Formula, Symmetry, Case, Functional, Remark, Result, expt.
Pt₂B, P4/mmm, -, SevenNet-l3i5 (machine-learned potential), -, energy of formation 0.02 eV per atom, -
Zr₂TaSi₆, C222, -, PBEsol, -, bulk modulus 159 GPa, -
MgNi₂Al, P6₃/mmc, -, HSE06, -, theoretical band gap 0.00 eV, -
L10 NiFe, -, uniaxially strained by +1.5% along [100], TPSS, -, volume 11.0 Å³ per atom, unstrained NiFe (P4/mmm): volume 11.49 Å³/atom (diffraction)
LiFe₂Si, Fm-3m, -, HSE06, doubtful, elastic constant C11 73.41 GPa; elastic constant C12 106.9 GPa; elastic constant C44 100.5 GPa, -
Cd₅Hg₂S₆Se, Imm2, -, AM05, doubtful: it includes the strain energy of another functional's geometry, energy of formation -0.46 eV per atom, -
CdGeTeO₆, P312, -, r2SCAN, -, theoretical band gap 2.70 eV, -
Be₂Si₂PSb₃, C2, -, PBEsol, -, volume 22.0 Å³ per atom, -